Experiment gives SnO (P4/nmm) a band gap of 0.7 eV (indirect, approximate). Calculations on tin monoxide (SnO) [Cmcm, no. 63] with HSE06 hybrid DFT yield a calculated energy band gap of 1.8 eV. With r²SCAN+rVV10, we obtain for Mg₄HgS₅ [Cmc2₁, no. 36] a formation energy per atom of -1.4 eV atom⁻¹. Calculations on Na₂Mg(SO₃)₂·2H₂O [P1̄, no. 2] with r²SCAN+rVV10 yield a shear modulus G of 18 GPa and a Young's modulus (Y) of 46 GPa. With HSE06 hybrid DFT, we obtain for ScInN₂ [Pmc2₁, no. 26] a calculated minimum vertical gap between the valence and conduction bands of 3.30 eV, a crystal density of 5.25 g cm⁻³ and a decomposition energy ΔE_d (compound minus competing phases) of 182 meV per atom. Calculations on an Al₁₂Pb(211) slab [I4/mmm, no. 139] with r2SCAN meta-GGA yield a surface energy of 0.8 J/m2. With r2SCAN meta-GGA, we obtain for a Pd₂HfGa(202̄3) slab [P6₃/mmc, no. 194] a work function φ of 4.2 eV. With r2SCAN meta-GGA, we obtain for Ca₄Os₆O₁₉ [I23, no. 197] a crystal density of 7.17 g cm⁻³, a decomposition energy ΔE_d (compound minus competing phases) of 15 meV per atom and an E_coh per atom of 5.61 eV atom⁻¹. Experiment gives La4Pb3 (I-43d) a formation enthalpy of -489 kJ/mol (give or take 0.022, at 300 K, by direct isoperibol calorimetry). With r2SCAN meta-GGA, we obtain for La₄Pb₃ [I4̄3d, no. 220] a formation energy per atom of -0.8 eV atom⁻¹. With r2SCAN meta-GGA, we obtain for Ba₃MoN₃ [R3̄, no. 148] (remark: the magnetic order is undecided) a magnetization M of 0.0 μ_B/atom. With r²SCANh, we obtain for ScMoO₄ [P1̄, no. 2] a calculated energy band gap of 1.8 eV. With r2SCAN meta-GGA, we obtain for a Sm₂Ir₃Ga₉(010) slab [Cmcm, no. 63] a work function φ of 3.6 eV. Calculations on Cs7MgPd4I24 [Cm] with r2SCAN meta-GGA (remark: the magnetic order is undecided) yield a magnetization M of 0.0 μ_B/atom. With r²SCAN+rVV10, we obtain for a B2 ScAl(110) slab [Pm3̄m, no. 221] a work function φ of 3.8 eV. Calculations on Ca3BiAs [Pmmn] with r²SCAN+rVV10 yield a magnetization M of 0.0 μ_B/atom. As measured, W (Im-3m) has a density of 19.3 g/cm³ (bulk) and a cohesive energy of 849.4 kJ/mol (enthalpy of atomisation). With r²SCAN+rVV10, we obtain for tungsten (W) a crystal density of 19.33 g cm⁻³, an E_coh per atom of 8.40 eV atom⁻¹ and an electronic density of states at the Fermi level N(E_F) of 0.375 per eV per atom. Calculations on the (121) surface of Sr3Mg4Ge4 [Immm] with r2SCAN meta-GGA yield a work function φ of 3.5 eV. Calculations on the (010) surface of Dy3Cu2Ga3 [Cmcm] with r2SCAN meta-GGA yield an adsorption energy of intact CH₄ (r²SCAN) of -0.21 eV. Calculations on diaspore (AlO(OH)) [Pnma] with r²SCAN+rVV10 yield an electron density-of-states effective mass of 0.41 m0, a hole density-of-states effective mass of 3.72 m0, a closest approach in energy of the next band to the lowest conduction band in the vicinity of the CBM of 2.04 eV, a m*_e along the lightest axis of 0.41 m0, a m*_e along the heaviest axis of 0.42 m0 and an energy separation between the CBM and the opposite-spin conduction band edge of 0.00 eV. Calculations on Zr₄Zn₃ [P6/mmm, no. 191] with r2SCAN meta-GGA yield a formation energy per atom of -0.3 eV atom⁻¹. With HSE06 hybrid DFT, we obtain for YNbO2(TeO3)2 [Cmce] a calculated minimum vertical gap between the valence and conduction bands of 4.09 eV and a bandgap calculated with spin–orbit coupling (SOC) of 3.99 eV. Calculations on Y₂Zr₂N₃ [R3̄m, no. 166] with r2SCAN meta-GGA (remark: the magnetic order is undecided) yield a magnetization M of 0.0 μ_B/atom. With r2SCAN meta-GGA, we obtain for Y₂ZnGe₃ [Pnma, no. 62] a mean formation energy of a set of vacancies of 0.99 eV. With the study of doping limits (r²SCAN+rVV10, against HSE06's band edges), we obtain for CdGaSbTe [I2₁2₁2₁, no. 24] a Fermi-level limit for hole doping, measured upward from the top of the valence band of 0.14 eV, an n-type dopability limit below the conduction-band minimum (CBM) of 0.05 eV and a lower of the n-type and p-type doping limits of 0.05 eV. With r2SCAN meta-GGA, we obtain for GaZr₆N₄ [Cmcm, no. 63] a formation energy per atom of -1.6 eV atom⁻¹.